Computed values

Zn2SeS (P-4m2) (4 + 4 superlattice) was studied in r²SCAN+D3(BJ), where its volume equals 20.8 Å³ per atom.
Within HSE, CdMgSi2As4 (I-4, No. 82) is found to have a volume of 23.7 Å³ per atom.
HgCd2BeTe4 (I-42m, No. 121) was studied in GAM, where its transverse speed of sound in a polycrystal equals 1.667 km/s and its elastic Debye temperature equals 170.2 K.
Within HSEsol, Al4NiCo3 (Im-3m, No. 229) is found to have a density of states within about 0.2 eV of the Fermi level of 0.272 states/eV per atom, a spin polarisation near the Fermi level of -17.32 % and a largest spin moment on one atom of 1.169 μB.
barium disilicide (P4332, No. 212) (+1% [001] uniaxial strain) was studied in vdW-DF3-opt2 (remark: without LO-TO splitting), where its highest zone-center phonon frequency equals 354 cm⁻¹. Experimentally, BaSi2 (orthorhombic, Pnma) has a highest zone-centre phonon of 486 cm⁻¹ (film, Raman microscopy).
Within HSE, Al3InP2SbAs (Amm2, No. 38) is found to have a theoretical band gap of 0.65 eV.
Within GGA-PBEsol, GaCu2BTe4 (I-4, No. 82) (+1% [100] uniaxial strain) (remark: doubtful) is found to have a static dielectric constant of 14.4.
TaSn2Se4Te2 (C2/m, No. 12) (biaxially strained by +1% in the (001) plane) was studied in rVV10, where its lowest optical phonon at the zone centre (negative if imaginary) equals -72.39 cm⁻¹.
Within DFT-LDA, lanthanum indate (P63/mmc, No. 194) (-2% [11-20] uniaxial strain) is found to have a theoretical band gap of 2.27 eV.
Within GGA-PBEsol, ZrSi5C6 (R3, No. 146) is found to have a hole mass (harmonic mean over directions) of 0.981 m_e, a shear modulus (Hill average) of 126.0 GPa, a Young's modulus (Hill average) of 312.9 GPa, an elastic constant C11 of 390.0 GPa and an elastic constant C12 of 154.6 GPa.
Within r²SCAN, AuAgNa2Se2 (P-6m2, No. 187) (in the unit cell of Na2AgAuTe2) is found to have a density of states within about 0.2 eV of the Fermi level of 0.045 states/eV per atom.
Within HSE, InRhIrTi (I-4m2, No. 119) (biaxially strained by -1% in the (001) plane) is found to have a theoretical band gap of 0.00 eV.
InRuZr2 (P4/mmm, No. 123) was studied in optB86b-vdW, where its density of states within about 0.2 eV of the Fermi level equals 0.829 states/eV per atom.
Sr3CuAg2As3 (R32) was studied in HSE, where its volume equals 24.6 Å³ per atom.
Within SevenNet-0 (machine-learned potential), Ca2Li2Br5Cl (P1, No. 1) is found to have a formation energy of -1.99 eV per atom.
Within r²SCAN, BeMg3N2O (P4/mmm, No. 123) (remark: doubtful) is found to have a hole mass (harmonic mean over directions) of 1.205 m_e.
In3Pd2 (P-3m1, No. 164) (biaxially strained by -2.4% in the (0001) plane) was studied in GGA-PBEsol, where its lowest optical phonon at the zone centre (negative if imaginary) equals 98.51 cm⁻¹.
Within GGA-PBEsol, Zr4Sn3HfC2 (Fmmm, No. 69) is found to have a density of states within about 0.2 eV of the Fermi level of 0.786 states/eV per atom, a shear modulus (Hill average) of 28.01 GPa, a Young's modulus (Hill average) of 77.52 GPa, a Poisson's ratio (Hill average) of 0.384, a longitudinal speed of sound in a polycrystal of 4.325 km/s and a transverse speed of sound in a polycrystal of 1.878 km/s.
SnCl2 (C2/m) (+2.4% biaxial strain in the (100) plane, other dimensions held) was studied in rVV10, where its energy relative to the unstrained cell equals 5.504 meV/atom and its mean in-plane stress, positive in tension equals 1.253 GPa.
Au3Ti2 (C2/m, No. 12) was studied in HSEsol, where its volume equals 16.4 Å³ per atom.
Within GGA-PBEsol, Al4AsSb3 (P3m1, No. 156) (remark: doubtful: the gap is so narrow that the bands may be inverted) is found to have a hole mass (harmonic mean over directions) of 0.210 m_e.
LiBiTi2O6 (P4mm) was studied in MACE-MPA-0+D3(BJ) (machine-learned potential), where its lowest optical phonon at the zone centre (negative if imaginary) equals 59.54 cm⁻¹.
Within DFT-LDA, Na3Cs3As2 (R-3m, No. 166) is found to have a formation energy of -0.38 eV per atom.
Within mTASK, YAcNa2Se4 (P2/m, No. 10) is found to have a hole mass (harmonic mean over directions) of 0.836 m_e.
Within r²SCAN, ScYCSe (P-3m1, No. 164) is found to have a density of states within about 0.2 eV of the Fermi level of 0.033 states/eV per atom.
Within DFT-LDA, yttrium sesquisulfide (Fddd, No. 70) is found to have a theoretical smallest direct gap of 1.684 eV. Measurements on Y2S3 (monoclinic, P21/m) find a band gap of 2.58 eV.
Within TM, HfPt2Si2 (I4/mmm) is found to have a volume of 15.6 Å³ per atom.
Within PBE0, Zn3MgO4 (Cmmm, No. 65) (-1.6% [100] uniaxial strain) is found to have a theoretical smallest direct gap of 3.908 eV. In experiments on Zn3MgO4 (alloy, P63mc), the band gap is 3.83 eV (film, optical absorption).
Ta6C5 (C2/m) (-1% biaxial strain in the (001) plane) was studied in r²SCAN (remark: without LO-TO splitting), where its highest zone-center phonon frequency equals 722 cm⁻¹.
Within MACE-MPA-0 (machine-learned potential), Ag3As11 (Cm, No. 8) (biaxially strained by +1% in the (001) plane) (remark: without LO-TO splitting) is found to have a highest zone-center phonon frequency of 237 cm⁻¹.
Within r²SCAN, Ni2Lu2Te (P-6m2, No. 187) is found to have a lowest optical phonon at the zone centre (negative if imaginary) of 65.92 cm⁻¹.
PtRu (Pmma, No. 51) was studied in r²SCAN+rVV10, where its density of states within about 0.2 eV of the Fermi level equals 1.501 states/eV per atom and its mean Fermi velocity equals 3.165 10⁵ m/s.